Chevrel-phase Mo3S4, F_S defect (4-fold site), 1 in 16
functional: optB88-vdW
remark: doubtful: it includes the strain energy of another functional's geometry
ΔE_sub: -0.92 eV

YCuTe2 in P2/m, Sb_Te defect (next to 2 Cu), 1 in 16
functional: HSE06
calculated largest energy gap near the Fermi level: 0.624 eV
calculated energy separation between the highest filled and lowest empty states: 0.000 eV
observed: undoped YCuTe2 (low-temperature trigonal, P-3m1): band gap = 0.6 eV (ceramic)